LDA gives a two-dimensional (2D) nanosheet of SnMoSe4 (Cm) (thickness 1 layer) (remark: doubtful: it includes the strain energy of another functional's geometry) a ΔEf of -0.20 eV per atom. PET-OMat-S (machine-learned potential) gives TiTaGe (I4/mmm) a ΔEf of -0.46 eV per atom. r²SCAN+rVV10 predicts that CoNb2Se6 (C2/m) has a ΔEf of -0.71 eV per atom. r²SCAN gives ordered Ba0.2Ca0.8Te (C2/m) a ΔEf of -1.94 eV per atom. HSE06 predicts that AgCuGa2Te3Se (P1) has a ΔEf of -0.45 eV per atom. HSE06 predicts that Cu3Si (tricopper silicide) (P6_3/mmc) (remark: doubtful: it includes the strain energy of another functional's geometry) has a ΔEf of -0.05 eV per atom. Measurements on Cu3Si (phase not stated) find a formation enthalpy of -13.6 kJ/mol, or -0.0352 eV/atom. HSE06 predicts that Pb10TeSSe8 (P-1) has a ΔEf of -0.58 eV per atom. r²SCAN gives MoRuGe (P-6m2) a ΔEf of -0.13 eV per atom. PBEsol predicts that ZrWSi (Pnma) has a ΔEf of -0.70 eV per atom. OFR2 gives Al3P2Sb (Imm2) (remark: doubtful: it includes the strain energy of another functional's geometry) a ΔEf of -0.47 eV per atom. MS-B86bl gives Hf2ZrNbN4 (R-3m) (remark: doubtful: it includes the strain energy of another functional's geometry) a ΔEf of -1.47 eV per atom. PBEsol gives Ni3PdPt4Bi8 (P-3m1) a ΔEf of -0.19 eV per atom. PBEsol predicts that Mg4Si3GeP2As6 (P1) has a ΔEf of -0.30 eV per atom. optB88-vdW gives ZrTiO4 (Cm) (remark: doubtful: it includes the strain energy of another functional's geometry) a ΔEf of -3.53 eV per atom. Experiment gives ZrTiO4 (Pbcn) a formation enthalpy of -2024.1 kJ/mol, or -3.4964 eV/atom (298 K). rev-vdW-DF2 gives ordered TaSe1.5S1.5 (Pm) a ΔEf of -0.82 eV per atom. MACE-MPA-0 (machine-learned potential) gives UNi5 (F-43m) a ΔEf of -0.25 eV per atom. Measurements on it find a formation enthalpy of -237.2 kJ/mol (295 K, solution calorimetry in liquid aluminium).